Task: estimate the r²SCAN result for CoGa2Al6 (space group P-62m).
Answer: cell length a 6.833 Å, cell parameter along the c axis 3.467 Å, mass density 4.267 g/cm3 and nearest-neighbor distance averaged over all atoms 2.484 Å

Task: estimate the r2SCAN-L result for Pt3Ge2 (space group Cmcm) (remark: doubtful: it includes the strain energy of another functional's geometry).
Answer: ΔHf -0.37 eV/atom

Task: estimate the GGA-PBEsol result for KAsF4 (space group C2).
Answer: electron effective mass 1.89 m_0

Task: estimate the GGA-PBEsol result for YHfN2 (space group R-3m).
Answer: elastic Debye temperature θD 582.0 K

Measurements on LaGaO3 (R-3c) at ambient pressure find a volume of 11.91 Å³/atom (diffraction).
Q: What does PET-OMat-S (machine-learned potential) give for rhombohedral LaGaO3 (at 15 GPa)?
A: The volume is 11.3 A^3/atom.

Q: What does r²SCAN give for ScInN2 (space group R-3m) (at 5 GPa)?
A: The cell length a is 3.241 Å, the cell parameter along the c axis is 15.55 Å, the mass density is 6.613 g/cm3, the nearest-neighbor distance averaged over all atoms is 2.260 Å, the shortest In–neighbor distance in the first coordination shell is 2.309 Å and the first-shell In bond distance (max.) is 2.309 Å.

Q: What does HISS give for InAl3N2P2 (space group P3m1)?
A: The second-order elastic constant C13 is 73.07 GPa, the second-order elastic constant C33 is 265.1 GPa, the second-order elastic constant C44 is 53.48 GPa, the Hill-averaged Poisson ratio is 0.288, the HV (empirical estimate) is 9.321 GPa and the longitudinal sound velocity vl (polycrystalline) is 7.536 km s⁻¹.

Task: estimate the GGA-PBEsol result for MgCdZnS3 (space group Cm).
Answer: volume 22.0 A^3/atom

Q: What does MACE-MPA-0 (machine-learned potential) give for LuAuO2 (space group P63/mmc)?
A: The Hill-averaged shear modulus GH is 42.51 GPa, the VRH Young's modulus is 115.2 GPa, the second-order elastic constant C11 is 199.6 GPa, the second-order elastic constant C12 is 75.31 GPa, the second-order elastic constant C13 is 95.70 GPa and the second-order elastic constant C33 is 274.7 GPa.

Q: What does r²SCAN give for Al6N3PAs2 (space group P31m)?
A: The mass density is 3.411 g/cm3, the nearest-neighbor distance averaged over all atoms is 2.040 Å, the cell length a is 6.082 Å, the cell parameter along the c axis is 5.846 Å and the d_avg (Al site to first-shell neighbours) is 2.061 Å.

Task: estimate the r²SCAN result for TaNb2Mo2Rh (space group I4mm) (at 4 GPa).
Answer: N(E) within ~0.4 eV of EF 0.636 states/eV per atom

Experiment gives NbN (Fm-3m) a volume of 10.52 Å³/atom (diffraction).
Task: estimate the PET-OMAD-S (machine-learned potential) result for NbN (space group Pm-3m).
Answer: volume 12.5 A^3/atom

Q: What does HSE06 give for Ag4OBrI (space group I4mm) (constrained to the Na4OBrI lattice)?
A: The nearest-neighbor distance averaged over all atoms is 2.490 Å and the d_avg (Ag site to first-shell neighbours) is 2.336 Å.

Task: estimate the r²SCAN result for BaIrCuZn (space group R3m).
Answer: volume 22.8 A^3/atom

Q: What does HSE06 give for AlGa3O4 (space group C2)?
A: The calculated lowest direct bandgap is 3.454 eV.

Q: What does GGA-PBEsol give for Sr2Cd2In6O12Te (space group Fmm2) (remark: doubtful)?
A: The static relative permittivity is 9.7.